DFT results

ZnLiSr in P4/nmm / AM05 / average volume per atom: 27.0 A^3/atom
diniobium nitride in P4₂/mnm / DFT (PBEsol) / average volume per atom: 13.4 A^3/atom
ZnSe in P63/mmc / rev-vdW-DF2 / average volume per atom: 19.5 A^3/atom [expt.: ZnSe (F-43m): volume 22.76 Å³/atom (diffraction)]
Ba₂O₅I in C2 / r²SCAN+D3(BJ)-ATM / average volume per atom: 20.8 A^3/atom
TiRhAl in P63/mmc / r²SCAN+rVV10 / average volume per atom: 14.5 A^3/atom
BaPtZn2Ge in I4mm / BLYP / average volume per atom: 23.5 A^3/atom
GaAl7Sb8 in P3m1 / DFT (PBEsol) / average volume per atom: 29.1 A^3/atom
Hg₃BeS₂Se₂ in Fmm2, +2% biaxial strain in the (001) plane / SevenNet-0+D3(BJ) (machine-learned potential) / average volume per atom: 24.0 A^3/atom
NbTiO₄ in I4̄m2 / r²SCAN-L / average volume per atom: 12.4 A^3/atom
Ti6O in P-31m, -2% biaxial strain in the (11-20) plane / HSE06 hybrid DFT / average volume per atom: 14.7 A^3/atom [expt.: unstrained Ti6O (P-31m): volume 15.43 Å³/atom (diffraction)]
AlGa₃Sb₂As₂ in Pm / DFT-LDA / average volume per atom: 25.0 A^3/atom
CdZnSSe in Cm, at 1.5 GPa / vdW-DF / average volume per atom: 25.9 A^3/atom
HfSiC₂ in R3m / SevenNet-0 (machine-learned potential) / average volume per atom: 13.0 A^3/atom
Ga₂AgLiS₄ in I4̄2m / mBEEF / average volume per atom: 20.8 A^3/atom
Au₃PdHf₂ in P4mm / HSE06 hybrid DFT / average volume per atom: 18.0 A^3/atom
FeB-type titanium monosilicide in Pnma, -0.5% biaxial strain in the (001) plane / r2SCAN meta-GGA / average volume per atom: 14.6 A^3/atom
Al₂ZnY₃ in P4/mmm / AM05 / average volume per atom: 22.4 A^3/atom
AlNiY in P6̄2m / rev-vdW-DF2 / average volume per atom: 17.9 A^3/atom
Mg3ZnSn2O8 in P-3m1 / PET-OMat-S+D3(BJ) (machine-learned potential) / average volume per atom: 12.1 A^3/atom
Cu₂RaCl₆ in Immm / r2SCAN meta-GGA (remark: doubtful: it relaxed to a cell whose proportions differ from the given one's by over 8%) / average volume per atom: 25.3 A^3/atom
GaAl₂Zn₆V₃ in C2/m, at 4 GPa / PET-OMAD-S (machine-learned potential) / average volume per atom: 13.2 A^3/atom
D022 VPt3 in I4/mmm, +0.75% uniaxial strain along [110] / DFT (PBEsol) / average volume per atom: 14.5 A^3/atom [expt.: unstrained VPt3 (I4/mmm): volume 14.58 Å³/atom (diffraction)]
IrBa in R3̄m, at 4 GPa / r2SCAN meta-GGA / average volume per atom: 27.4 A^3/atom
ordered Ge₀.₂₅Si₀.₇₅O₂ in C2/m / LAK / average volume per atom: 8.2 A^3/atom